First-principles data

formula & symmetry & case & method & remark & result & expt. \\
\hline
LiAsO3 & No. 161 & - & hybrid DFT (HSE06) & - & formation energy per atom -1.5 eV atom⁻¹ & - \\
Sn(SeO3)2 & Pa-3 & As on Se's site & the study of a defect (r²SCAN+rVV10, against HSE06's band edges, with one trapped carrier's self-interaction removed) & - & dopant formation energy ΔEf at EF = E_VBM + Eg/2 0.86 eV & - \\
WNiP2 & No. 194 & - & DFT (r2SCAN) & - & mass per unit volume 9.41 g/cm³; energy relative to competing phases -49 meV/atom; cohesive energy per atom 5.36 eV atom⁻¹; density of states at the Fermi level 0.24 per eV per atom & - \\
Mg8TiHg7 & No. 25 & - & DFT (r2SCAN) & - & calculated E_gap 0.0 eV & - \\
Bi13O20 & No. 195 & - & DFT (r2SCAN) & - & cell volume per atom 17 Å³ per atom & Bi13O20 (I23): volume 16.32 Å³/atom (diffraction) \\
VO(SO4) & No. 9 & - & r²SCAN+U+rVV10 & - & mass per unit volume 3.40 g/cm³; energy relative to competing phases -33 meV/atom & VO(SO4) (α, P4/n): density 3.36 g/cm³ (powder, X-ray density) \\
ZnMnO2 & No. 33 & (010)-oriented surface & DFT (r2SCAN) & on (010), N next to Mn, H to O & E_ads(dissociated NH3, adjacent fragments, r2SCAN) -0.11 eV & - \\
olivine-type CaYGaO4 & - & - & hybrid DFT (HSE06) & - & calculated E_gap 5.1 eV & - \\
LaNiPdP2 & P4/nmm & - & DFT (r2SCAN) & - & mass per unit volume 7.32 g/cm³; energy relative to competing phases -11 meV/atom; cohesive energy per atom 4.99 eV atom⁻¹; density of states at the Fermi level 0.36 per eV per atom & - \\
Cu2GeS3 & No. 44 & - & the study of doping limits (r²SCAN, against HSE06's band edges) & - & p-type doping limit relative to the valence band maximum -0.92 eV; EC − EF at the n-type doping limit -0.13 eV & - \\
Sc4PtSb4 & No. 215 & - & DFT (r2SCAN) & - & formation energy per atom -1.1 eV atom⁻¹ & - \\
Ru3Ir & No. 194 & (20-21)-oriented surface & DFT (r2SCAN) & - & E_vac − EF 5.1 eV & - \\
CsCdAs & No. 194 & - & r²SCAN+rVV10 & - & cell volume per atom 34 Å³ per atom & - \\
cubic antiperovskite Ni3ZnN & - & (310)-oriented surface, spin-unpolarized & DFT (r2SCAN) & - & E_surf 1.8 J/m^2 & - \\
RbYHf2O6 & No. 14 & - & r²SCAN+rVV10 & - & mass per unit volume 7.40 g/cm³; energy relative to competing phases 20 meV/atom; cohesive energy per atom 7.12 eV atom⁻¹ & - \\
ordered CdTe0.75Se0.25 & No. 121 & - & hybrid DFT (HSE06) & - & calculated minimum direct energy gap 1.42 eV; calculated band gap including spin-orbit coupling 1.17 eV; mass per unit volume 5.60 g/cm³; energy relative to competing phases 7 meV/atom & - \\
Zn4Sb2Te3 & No. 115 & - & r²SCAN+rVV10 & - & total magnetic moment per atom 0.0 Bohr magnetons per atom & - \\
InGeF7 & P-1 & - & DFT (r2SCAN) & - & mass per unit volume 4.88 g/cm³; energy relative to competing phases -36 meV/atom; cohesive energy per atom 4.07 eV atom⁻¹ & - \\
NaHf2N3 & No. 139 & - & DFT (r2SCAN) & - & cell volume per atom 15 Å³ per atom & - \\
Sr2FeTiO6 & No. 87 & - & DFT (r2SCAN) & - & mass per unit volume 5.33 g/cm³; energy relative to competing phases 35 meV/atom; cohesive energy per atom 5.83 eV atom⁻¹ & - \\
TaV2Au2C2 & P63/mmc & - & DFT (r2SCAN) & - & total magnetic moment per atom 0.0 Bohr magnetons per atom & - \\
Sc5AsS4 & Immm & (010) surface & r²SCAN+rVV10 & - & E_surf 0.8 J/m^2 & - \\
Ta2WC2 & No. 62 & compare: mixture & BEEF-vdW against the same mixture relaxed again & - & ΔE vs. competing-phase mixture (BEEF-vdW) 40 meV/atom & - \\
Cr2MoO6 & Pbcn & - & r²SCAN+U & the magnetic order is undecided & total magnetic moment per atom 0.7 Bohr magnetons per atom & - \\
GaAl2Se3 & P63/mcm & - & r²SCAN+D4 & - & incompressibility 29 GPa & - \\
Cs3Sc8Zr4O8N8 & No. 8 & - & r²SCAN+rVV10 & - & total magnetic moment per atom 0.0 Bohr magnetons per atom & - \\
KBa4GaAs2Te3 & No. 14 & (102)-oriented surface & r²SCAN+rVV10 & - & E_surf 0.4 J/m^2 & - \\
Er2RhSi3 & No. 194 & - & DFT (r2SCAN) & - & mass per unit volume 7.82 g/cm³; energy relative to competing phases -35 meV/atom; density of states at the Fermi level 0.25 per eV per atom & - \\
Pt2InSb & No. 187 & H_i & DFT (r2SCAN) & - & binding energy of an extra hydrogen atom to the host lattice -0.64 eV; volume change on inserting one H atom 5.8 Å3; change in total cell magnetisation on addition of one hydrogen atom 0.00 Bohr magnetons & - \\
Ti2CBi2 & No. 166 & - & DFT (r2SCAN) & - & shear modulus 19 GPa; modulus of elasticity in tension 50 GPa & - \\
Na2HfNbSi2O8(PO4) & No. 9 & - & DFT (r2SCAN) & - & incompressibility 97 GPa & - \\
MgAl4O7 & No. 15 & carriers: electrons & hybrid DFT (HSE06) & - & minimum eigenvalue of the electron effective mass tensor at the HSE06 level 0.41 m0; maximum eigenvalue of the electron effective mass tensor at the HSE06 level 0.42 m0; assured DOS mass md* for electrons from HSE06 0.41 m0; electron complexity factor (HSE06) 1; assured electron complexity factor (HSE06) 1; minimum vertical separation between the two lowest conduction bands near the CBM (HSE06, up to 5 eV) 3.23 eV & - \\